Formula; Functional; Lattice parameter along the a axis [Å]; observed
C15 ZrCr2; optB88-vdW; 7.113; a = 7.215 Å (diffraction)